Computed values

Q: What does r2SCAN+rVV10 give for Zr2HfS6 (P-3m1, No. 164) (remark: doubtful: it includes the strain energy of another functional's geometry)?
A: The heat of formation is -1.6 eV atom⁻¹.

Experimentally, VO2 (P21/c) has a work function of 4.81 eV.
Q: What does GGA-PBEsol give for the (100) surface plane of tetragonal rutile vanadium dioxide (4.5 Å slab)?
A: The work function φ is 5.4 eV.

Task: estimate the DFT-LDA result for the (001) surface plane of scheelite-type NaO4I (I41/a, No. 88) (11.4 Å slab).
Answer: surface formation energy 0.3 J/m²

In the lab, ScAuSi (P-6m2) shows a = 4.212 Å (single crystal, single-crystal diffractometry).
Q: What does r²SCAN give for ScAuSi (P-6m2)?
A: The lattice parameter a is 4.223 Å, the c is 6.880 Å, the theoretical density is 8.438 g/cm³, the mean distance to the closest neighbouring atom is 2.612 Å and the separation of the closest pair of atoms is 2.501 Å.

Task: estimate the r²SCAN result for a freestanding sheet of Ge2Sb4SeTe7 (Cm, No. 8) (2 monolayers) (remark: doubtful).
Answer: CBM depth below vacuum 4.2 eV

Task: estimate the r²SCAN result for a (100) thin film of manganese phosphide (approx. thickness 10 Å, Te instead of the outermost P).
Answer: work function φ 4.3 eV

In experiments on Si (Fd-3m), the volume is 20.02 Å³/atom (diffraction).
Q: What does r²SCAN give for silicon-I?
A: The V/N is 20 A^3/atom.

Q: What does r2SCAN+rVV10 give for the neutral V_Mn defect in MnLi2N2 (P-3m1, No. 164) (supercell size: 45 atoms)?
A: The total magnetization of the cell is 20 Bohr magnetons and the largest on-site spin moment is 2.957 Bohr magnetons.